Simulation summary

Formula; Space group; System; Method; Remark; Atomic volume [Å^3/atom]; lab value
Cu5Ga; Cmmm; -1% biaxial strain in the (001) plane; HSE; -; 12.3; -
Nb2TaC2; P4/mbm; -; AM05; -; 11.8; -
AgCoTe4; P2/m; pressurized to 1 GPa; BLYP; -; 28.4; -
BiMgPbH; P4/nmm; -; rSCAN; -; 23.3; -
ZnZr2Si2; C2/c; -; r²SCAN; -; 16.8; -
NiRu3Sc2; R-3m; -; r²SCAN; -; 15.5; -
TiVCN; R3m; -; HISS; -; 8.9; -
InMn; P6/mmm; uniaxially strained by +1% along [11-20]; r²SCAN; -; 21.4; -
AgBaBr6; R-3m; -; PET-MAD-S 1.6 (machine-learned potential); -; 31.6; -
AlCoIrTi; F-43m; -; DFT-LDA; -; 12.9; -
Ag2Ti; P6/mmm; -; GGA-PBEsol; -; 16.5; -
AgCo2Zr2; Immm; under biaxial strain of +0.75% in the (001) plane; HSE; doubtful: it relaxed to a cell whose proportions differ from the given one's by over 8%; 17.7; -
Cd5MgS2Te4; P3m1; pressurized to 6 GPa; r²SCAN; -; 28.3; -
GaLaSe2; P21; pressurized to 2 GPa; AM05; -; 23.3; -
LaPtNiAl; R3m; -; r²SCAN+rVV10; -; 19.6; -
AgLi2AsS4; I-42m; -; r²SCAN; -; 20.8; -
P2Se3; P-3m1; -; HSE06+D3(BJ); -; 19.6; -
BiAg3S4; I-42m; -; TM; -; 24.5; -
CuHfP; P-6m2; -; HSE; -; 14.8; -
Sc2Rh4CuPtB2; I4/mmm; -; r²SCAN+SOC; -; 13.7; -
GaIrMg; I4mm; -; GGA-PBEsol; -; 15.0; -
Mo2ScInO8; P-3m1; -; SCAN; -; 17.6; -
A15 Nb3Sn; Pm-3n; -1% uniaxial strain along [111]; HSE; -; 18.5; unstrained Nb3Sn (Pm-3n): volume = 18.49 Å³/atom (diffraction)
TiSc2O; Cmmm; -; HISS; -; 15.9; -